DFT results

- tetragonal CuMnAs, +1.5% biaxial strain in the (001) plane: PBE a-axis lattice constant 3.739 Å, lattice parameter c 6.350 Å, D<sub>calc</sub> 7.235 g/cm³, mean nearest-neighbour (NN) spacing 2.465 Å, minimum first-shell distance around Mn 2.427 Å, maximum distance from Mn to its first-shell neighbors 2.889 Å; vs experiment: CuMnAs (P4/nmm): a = 3.82, c = 6.318 Å (film, X-ray diffraction)
- MgFe3B2 (P6422): PBE a-axis lattice constant 4.925 Å, lattice parameter c 8.864 Å